indium gallium aluminum sulfide (InGaAl₂S₆) (P3̄m1) by HSE06@PBE → computed E_g^dir 1.954 eV
IPSn (P3m1) by vdW-DF2 → softest optical mode frequency at q = 0 (negative if unstable) 13.14 cm^-1
AlB₂Fe₂ MAB phase by DFT (PBEsol) → magnetic moment per atom 0.47 μB/atom [expt.: saturation moment per atom 0.5 μB (orthorhombic AlFe2B2 type, powder, SQUID magnetometry)]
ZrMoMnOs intermetallic (I4̄m2) by PET-OMat-S (machine-learned potential) → isotropic shear modulus μ (Hill approximation) 60.33 GPa, Hill-averaged Young's modulus 163.6 GPa, Poisson's ratio ν_H in the Hill approximation 0.356, longitudinal sound velocity v_l (polycrystalline) 4.845 km/s, v_t (polycrystal) 2.293 km/s, Debye characteristic temperature from elastic data 307.1 K
Au₃Ag₃Sn₂ intermetallic (Pmm2), at a pressure of 2.5 GPa by DFT (PBEsol) → near-Fermi-level density of states (DOS, window half-width ≈ 0.2 eV) 0.307 states/eV per atom
ordered Sn₀.₄₃₇₅Ge₀.₁₂₅Si₀.₄₃₇₅ (P3m1) by DFT (PBEsol) → ΔE_f 0.15 eV per atom
ordered Ge₀.₂₅Si₀.₇₅O₂ (Immm) by rev-vdW-DF2 → effective mass of electrons 0.44 m_e
In₂O₆SiZn (R3̄) by DFT (PBE) → lattice parameter a 5.335 Å, lattice parameter c 13.17 Å, theoretical density 6.430 g/cm^3, avg. NN distance r_NN 1.912 Å, minimum first-shell distance around In 2.107 Å, longest center-to-vertex distance in the In coordination polyhedron 2.107 Å
magnesium cadmium zinc selenide (Mg₂CdZn₂Se₅) (Imm2) by r2SCAN+D3(BJ)-ATM → reciprocal of the direction-averaged inverse hole effective mass 0.478 m_e
Ta4Nb3C7 (R-3m), +1% biaxial strain in the (0001) plane by DFT (PBE) → lattice parameter a 3.200 Å, lattice parameter c 53.94 Å, theoretical density 11.32 g/cm^3, avg. NN distance r_NN 2.243 Å, minimum first-shell distance around Nb 2.249 Å, longest center-to-vertex distance in the Nb coordination polyhedron 2.262 Å
zirconium tin sulfide (ZrSnS₄) (Cmmm) by PET-OMat-S (machine-learned potential) → ΔE_f -0.83 eV per atom
GeN₄Si₂ (Pm), [010] axis strained uniaxially by +3% by HSE06@PBE → computed E_g^dir 5.071 eV